Calculated properties

At the SCAN level, cubic aluminum nitride (F4̄3m) (remark: without LO-TO splitting) shows a highest optical phonon frequency at Γ of 670 cm-1. In the lab, AlN (F-43m) shows a highest zone-centre phonon of 646 cm⁻¹ (film, infrared spectroscopic ellipsometry).

According to hybrid DFT (HSE06), potassium lead chloride (KPb₂Cl₅) (P2₁/c) (remark: it relaxed far from the starting structure) has an a-axis length of 8.889 Å, a unit-cell parameter b of 8.099 Å, a unit-cell edge length c of 12.657 Å and a ∠(a, c) of 90.21 degrees.

At the r2SCAN+D3 level, Ba1 I4 O12 Pd1 (P1) shows a theoretical E_g (direct) of 2.43 eV. Experiment gives Ba1 I4 O12 Pd1 (P1) a band gap of 1.97 eV (UV-vis diffuse reflectance).

According to PBE+D3, Ba(IO₃)₂·H₂O (C2/c) has a ΔH_f of -1.11 eV atom⁻¹. Measurements on it find a formation enthalpy of -316 kcal/mol for Ba(IO3)2(H2O) (298 K).

At the PBE0 level, P12 Pr1 Ru4 (Im3̄) shows a ΔH_f of -0.85 eV atom⁻¹.

According to HSEsol, MnGeO3 (Pbca) has a volume per atom of 12.0 Å^3/atom. In the lab, MnGeO3 (Pbca) shows a volume of 12.20 Å³/atom (diffraction).

At the revTPSS level, L12 LaPd3 (Pm-3m) shows a volume per atom of 18.0 Å^3/atom. In experiments on it, the volume is 18.89 Å³/atom (diffraction).

At the revPBE+D3 level, hcp erbium shows an incompressibility of 45 GPa. Measurements on Er (P63/mmc) find a bulk modulus of 44.4 GPa (hexagonal).

According to MS2, C15 TaCo₂ (Fd3̄m) has a Co spin moment of 0.99 Bohr magnetons.

At the r2SCAN+D3 level, hcp yttrium shows a volume per atom of 33.1 Å^3/atom. When it is measured, the volume is 33.01 Å³/atom (diffraction).

According to revTPSS, cotunnite (PbCl2) (Pnma) has an a-axis length of 7.612 Å, a unit-cell parameter b of 4.550 Å and a unit-cell edge length c of 9.156 Å. In the lab, it shows a = 7.608, b = 4.525, c = 9.03 Å (diffraction, on the paper's own axes).

According to BEEF-vdW, Cs1 Te3 Tm1 Zn1 (Cmcm) has a volume per atom of 37.7 Å^3/atom. In experiments on it, the volume is 34.86 Å³/atom (153 K, diffraction).

According to revPBE+D3, TbPO4 (I41/amd) has an a-axis length of 6.940 Å and a unit-cell edge length c of 6.079 Å. Experiment gives TbPO4 (I41/amd) a = 6.942, c = 6.064 Å (diffraction).

According to rVV10, Au2 Y1 (I4/mmm) has an a-axis length of 3.775 Å and a unit-cell edge length c of 9.161 Å. In the lab, Au2 Y1 (I4/mmm) shows a = 3.691, c = 8.959 Å (MoSi2 type).

At the r2SCAN, corrected for spin-orbit coupling level, Ni3 Sn4 (C2/m) shows a ΔH_f of -0.17 eV atom⁻¹. As measured, it has a formation enthalpy of -168 kJ/mol, or -0.249 eV per atom.

According to r2SCANh, zinc blende ZnS (F4̄3m) has an aggregate shear modulus of 36.0 GPa, an effective isotropic Young modulus Y of 93.8 GPa, a ν_iso of 0.303, a C11 of 108 GPa, a C12 of 64.9 GPa and a C13 of 64.9 GPa. Measurements on it find a shear modulus of 32.3 GPa (sphalerite), a Young's modulus of 74.5 GPa (Cleartran grade), a Poisson's ratio of 0.28 (Cleartran), a C11 of 103.2 GPa (cubic, single crystal) and a C12 of 65.3 GPa (cubic, 293 K).

According to rVV10, θ-copper dialuminide (I4/mcm) has an incompressibility of 98 GPa. When CuAl2 (I4/mcm) is measured, the bulk modulus is 113.4 GPa (4.2 K, ultrasonic pulse-echo).

According to DFT (PBE), Fe4 O5 (Cmcm) (remark: in its own antiferromagnetic order) has a total magnetic moment per atom of 0.00 Bohr magnetons per atom.

At the r2SCAN+rVV10 level, In2BP3O12 (P63/m) shows an a-axis length of 8.147 Å and a unit-cell edge length c of 7.768 Å. Experiment gives it a = 8.17, c = 7.737 Å (293 K, diffraction).

According to r2SCAN+U, lanthanum ferrite perovskite (Pnma) has a Fe spin moment of 3.93 Bohr magnetons. As measured, it has an ordered moment of 4 μB (for Fe, 290 K, neutron powder diffraction).

According to DFT (PBEsol), cubic potassium tantalate (remark: the highest polar mode's) has a long-wavelength transverse optical (TO) phonon frequency of 527 cm-1.

According to r2SCAN+D3, Ag2MoO4 (Fd-3m) (remark: D3 may have made this false; of the electrons alone, at long wavelengths) has a refractive index n of 2.21 and an optical birefringence of 0.000.

According to revPBE+D3, Ta3N5 (Cmcm) has a ΔH_f of -0.99 eV atom⁻¹. In the lab, it shows a formation enthalpy of -849.8 kJ/mol (powder, high-temperature oxide melt drop solution calorimetry).

At the MS2 level, rock salt silver bromide shows a ΔH_f of -0.23 eV atom⁻¹. In experiments on it, the formation enthalpy is -101 kJ/mol (298 K).